{"formula": "YMg5Pd6", "sg": "P2/m", "xc": "DFT (r2SCAN)", "volume per atom [Å³/atom]": 16.8}
{"formula": "C9H6N2OS2", "sg": "P-1", "xc": "r2SCAN+rVV10", "volume per atom [Å³/atom]": 11.1, "measured": "volume = 11.80 Å³/atom (293 K, diffraction)"}
{"formula": "tetragonal GaPt5Ti", "sg": "P4/mmm", "xc": "DFT (r2SCAN)", "volume per atom [Å³/atom]": 15.7}
{"formula": "orthorhombic GaAu4Ag", "sg": "Imma", "xc": "DFT (r2SCAN)", "volume per atom [Å³/atom]": 17.6}
{"formula": "tetragonal Ni5GeAs", "sg": "P4/mmm", "xc": "DFT (r2SCAN)", "volume per atom [Å³/atom]": 11.9}
{"formula": "orthorhombic Pd3CoAs2", "sg": "Ibam", "xc": "DFT (r2SCAN)", "volume per atom [Å³/atom]": 15.1}
{"formula": "monoclinic FeMgNd2O6", "sg": "P2_1/c", "xc": "r2SCAN+U", "volume per atom [Å³/atom]": 11.8}
{"formula": "Sr3CaCu4O8", "sg": "Pmmm", "xc": "DFT (r2SCAN)", "volume per atom [Å³/atom]": 12.8}